Simulation summary

CaLaPt4Sn2 (P-6m2), Pb substituting for Sn, 1 in 8 by optB86b-vdW (remark: doubtful: it includes the strain energy of another functional's geometry) → substitution energy E_sub 0.84 eV
KGeTe₃(0 0 1) surface (P1̄, #2), 19.6 Å film by N12 → E_vac − E_VBM 3.40 eV
Zr4GaC2 (Cmcm), neutral Zr-on-Ga antisite, 42-atom cell by r2SCAN → average outward relaxation of the first-neighbor shell around the defect 0.038 Å, displacement d_max of the most displaced host atom 0.072 Å
BiP (P2/m) by r²SCAN+SOC → N(E) within ~0.4 eV of EF 0.156 states/eV per atom
Y3MnAl3Si2 (P-62m) by r2SCAN (remark: not the ground state; doubtful) → bulk modulus 90 GPa
Y₆GeTe₃Se₂ (C2/m, #12), substitutional chlorine on the tellurium site (site 1 of 2), 1 in 9 by HSE06 → N(E) within ~0.4 eV of EF 0.337 states/eV per atom
Cd₃Hg₃S₅Te (P3m1, #156), substitutional gallium on the mercury site (site 3 of 3), 1 in 9 by HSE06 → calculated energy gap between occupied and unoccupied states 0.000 eV
YPd₂Al₃ (P6/mmm, #191), neutral palladium vacancy, 54-atom cell by r2SCAN → N(E) within ~0.4 eV of EF 0.401 states/eV per atom
mercury chromium selenide (HgCr₂Se₄) (I4₁/amd, #141) by PBEsol → N(E) within ~0.4 eV of EF 0.221 states/eV per atom, spin polarisation near the Fermi level 72.39 %, highest spin magnetic moment among all atomic sites 2.911 Bohr magnetons [experiment: HgCr2Se4 (Fd-3m): ordered moment = 3 μB (for Cr, 2 K, saturation magnetization per Cr ion)]
LaAu₃Al₃ (Pmmn, #59) by r2SCAN → E_form -0.73 eV/atom
IrNi₄ (I4/m, #87) by LDA → N(E) within ~0.2 eV of EF 1.851 states/eV per atom
rubidium tetrachloromanganate(II) (Rb₂MnCl₄) (I4/mmm, #139), substitutional bromine on the chlorine site (next to 1 Mn), 1 in 16 by PBEsol → net spin magnetic moment per cell 0.000 Bohr magnetons, highest spin magnetic moment among all atomic sites 4.329 Bohr magnetons
famatinite-type Cu₃SbSe₄, substitutional lithium on the copper site (site 1 of 2), 1 in 12 by r2SCAN → unit-cell edge length a 5.682 Å, unit-cell edge length c 11.31 Å, ⟨d⟩ from the doped site to its 4 NNs 2.525 Å, change in average atomic volume 0.789 %
Fe₃Co₂(0 0 1) surface (I4/mmm, #139), 14.1 Å film by r2SCAN (remark: doubtful: it includes the strain energy of another functional's geometry) → surface energy 2.82 J m-2
Mn2ZnC, (11-20) film, about 8 Å thick (on the ordered crystal's own axes), with Cr for the outermost Mn by HSE06 → magnetic moment 1.48 μ_B/atom
Na₂HOBr (P2₁/m, #11) by PBEsol → bulk modulus 26 GPa
Ca2Cu3, (10-10) film, about 11 Å thick, with Li for the outermost Ca by HSE06 (remark: doubtful) → N(E) within ~0.2 eV of EF 0.516 states/eV per atom
Ca4AuAgN2 (Pm), neutral Ag vacancy, 32-atom cell, from the pure elements by HSE06 (remark: doubtful: it includes the strain energy of another functional's geometry) → defect formation enthalpy ΔHf 0.21 eV
Ba₂PtAl₂(112̄0) surface (R3̄m, #166), 8.6 Å film by PBEsol → N(E) within ~0.2 eV of EF 0.992 states/eV per atom
Ni₂Sn₃, (0001)-cut slab, about 12 Å thick, with Ge for the outermost Sn by HSE12s → electron work function 4.56 eV
Be₁₂W (I4/mmm, #139), neutral hydrogen interstitial defect, 52-atom cell by PBEsol → N(E) within ~0.4 eV of EF 0.162 states/eV per atom
cobalt chromate (CoCrO₄) (Cmcm, #63), (1 1 0) surface, 8.9 Å film by HSE12s (remark: doubtful: this k-mesh is coarse for a metal) → EA 4.01 eV
Pb2CdS3 (Cmcm), (001) surface, 11.7 Å film by HSE06 → calculated Eg 1.87 eV
MgAg₃Ga₃ (R3̄, #148) by PET-OMat-S (machine-learned potential) → Hill-averaged shear modulus GH 22.56 GPa, Young's modulus (Voigt–Reuss–Hill average) 59.79 GPa, elastic tensor component C11 79.41 GPa, elastic tensor component C12 32.36 GPa, elastic tensor component C13 41.33 GPa, elastic tensor component C33 149.6 GPa
Ag₃Cu₂ (P4/mmm, #123), substitutional zinc on the silver site (next to 12 Ag), 1 in 24 by r2SCAN (remark: doubtful) → substitution energy E_sub -0.10 eV
SrYAuSe3 (P21/m), (010) surface, 8.2 Å film by HSE06 → calculated Eg (direct) 2.853 eV
Sr₂In₃Bi₂(1 1 0) surface (C2/m, #12), 9.5 Å film by HSE06 → calculated Eg 0.00 eV
Rb₂ZrBr₆, (111)-cut slab, about 12 Å thick (on the ordered crystal's own axes), with Cs for the outermost Rb by HISS → calculated Eg (direct) 4.487 eV
La₃CdAlS₇ (P6₃, #173) by HSE06 → calculated widest DOS gap near the Fermi level EF 3.327 eV, calculated energy gap between occupied and unoccupied states 3.327 eV
Y₃O (P6₃22, #182), neutral nitrogen interstitial defect, 24-atom cell, Y-rich by PBEsol → defect formation enthalpy ΔHf -3.32 eV
Ti₆N₂O(101̄0) surface (P3̄1m, #162), 13.4 Å film by r2SCAN → average nearest-neighbor distance 2.041 Å, distance between the top and bottom atomic planes of the slab 11.85 Å, minimum interatomic distance 1.915 Å
InGaTe₃ (P2₁/c, #14) by r2SCAN → unit-cell edge length a 7.514 Å, b-axis lattice constant 8.212 Å, unit-cell edge length c 13.45 Å